DFT results

| Crystal | Space group | Case | experiment | Theory | Remark | Result |
|---|---|---|---|---|---|---|
| Pb<sub>3</sub>Sn<sub>2</sub>Se<sub>2</sub>Te<sub>3</sub> | Imm2, #44 | (010) surface plane, 9.4 Å film | - | DFT (PBEsol) | - | electron affinity (EA) 3.86 eV |
| Ta<sub>3</sub>Nb<sub>3</sub>AsP<sub>5</sub> | Cm, #8 | - | - | DFT (PBEsol) | - | mean bond length at the Nb site for 6-fold coordination 2.536 Å |
| GaAlPSb | R3m, #160 | (11-20) surface plane, 8.2 Å film | - | rSCAN | doubtful: it includes the strain energy of another functional's geometry | surface energy 0.62 J/m^2 |
| K2TaNbO6 | Amm2 | neutral O vacancy (site 4 of 5), 30-atom cell, from the pure elements | - | r2SCAN meta-GGA | - | energy of formation 6.14 eV |
| K<sub>8</sub>Ag<sub>2</sub>Au<sub>2</sub>BiSb<sub>3</sub> | Cm, #8 | - | - | r2SCAN meta-GGA | doubtful: it includes the strain energy of another functional's geometry | formation enthalpy -0.54 eV per atom |
| WCuAl<sub>4</sub> | Cmme, #67 | (110) surface plane, 9.0 Å film | - | DFT (PBEsol) | - | average distance from each atom to its closest neighbor 2.511 Å; vertical distance between the film's topmost and bottommost nuclei 7.031 Å; closest atom–atom distance 2.428 Å |
| NiPt | R-3m | (10-10) surface, 6.2 Å film | - | PET-OMat-S (machine-learned potential) | - | surface energy 2.10 J/m^2 |
| γ''-FeN | - | (110) surface plane, 22.1 Å film | - | DFT (PBEsol) | doubtful | electron work function 5.07 eV |
| In<sub>5</sub>P<sub>4</sub>As | Imm2, #44 | (100) surface plane, 8.5 Å film | - | PBE+D3(BJ) | - | ionization potential (IP) 5.16 eV |
| Ga<sub>2</sub>AlP<sub>2</sub>As | P3m1, #156 | (11-20) surface plane, 5.9 Å film | - | DFT (PBEsol) | - | electron affinity (EA) 5.09 eV |
| Co<sub>5</sub>Pd<sub>3</sub>N<sub>2</sub> | I4/mmm, #139 | - | - | PET-OMat-S (machine-learned potential) | - | modulus of rigidity (Hill average) 73.73 GPa; modulus of elasticity (Hill average) 195.5 GPa; maximum phonon frequency at Γ (simulation cell) 543.0 1/cm |
| CuAl<sub>3</sub> | C2/m, #12 | neutral copper vacancy, 48-atom cell, Cu-rich | - | DFT-LDA | doubtful: it includes the strain energy of another functional's geometry | energy of formation 0.92 eV |
| NbSiC<sub>2</sub> | P3m1, #156 | substitutional vanadium impurity at the niobium site (site 2 of 3), 1 in 9 | - | DFT (PBEsol) | - | a 3.193 Å; unit cell dimension c 16.28 Å; avg. dopant–NN distance (4 neighbors) 1.935 Å; volume change per atom -1.317 % |
| SiSn | P-6m2, #187 | (0001) surface plane, 13.9 Å film, hydrogen-capped | - | HSE06@PBE | - | electron affinity (EA) 3.79 eV |
| TiVRuC | P-3m1, #164 | substitutional iridium impurity at the ruthenium site, 12.5% Ir | - | DFT (PBEsol) | - | electronic DOS in a window of about ±0.4 eV centered on the Fermi energy 0.694 states/eV per atom |
| CdHg<sub>4</sub>STe<sub>4</sub> | Cm, #8 | - | - | Stillinger-Weber (force field) | - | bulk elastic modulus 47 GPa |
| HfZr<sub>3</sub>N<sub>4</sub> | C2/m, #12 | - | - | DFT-LDA | - | electronic DOS in a window of about ±0.4 eV centered on the Fermi energy 0.316 states/eV per atom |
| Ru<sub>5</sub>Cu<sub>2</sub>Al<sub>7</sub> | P4/mmm, #123 | - | - | DFT (PBEsol) | - | electronic DOS in a window of about ±0.4 eV centered on the Fermi energy 0.484 states/eV per atom |
| coloradoite (HgTe) | - | - | volume = 33.50 Å³/atom (diffraction) | DFT (PBE) | - | volume per atom 37.0 Å³/atom |
| W<sub>2</sub>SSe<sub>3</sub> | Pmn2<sub>1</sub>, #31 | neutral tungsten vacancy (next to 3 S and 3 Se), 24-atom cell | - | r²SCAN+D3(BJ) | - | average displacement of first-nearest-neighbor atoms away from the defect site 0.030 Å; largest host-atom relaxation distance 0.410 Å |
| Sc<sub>2</sub>In<sub>2</sub>AlN<sub>5</sub> | R3m, #160 | neutral interstitial nitrogen, 40-atom cell, from the pure elements | - | DFT (PBE) | doubtful: it includes the strain energy of another functional's geometry | energy of formation 3.61 eV |
| GeSnC<sub>2</sub> | R3m, #160 | - | - | PET-MAD-S 1.6 (machine-learned potential) | - | formation enthalpy 0.71 eV per atom |
| ScOs2 | P63/mmc | - | - | DFT (PBEsol) | - | electronic DOS in a window of about ±0.4 eV centered on the Fermi energy 0.890 states/eV per atom |
| alpha-quartz GeO2 | P3121 | (0001) surface, 5.8 Å film | - | DFT (PBE) | - | ionization potential (IP) 8.16 eV |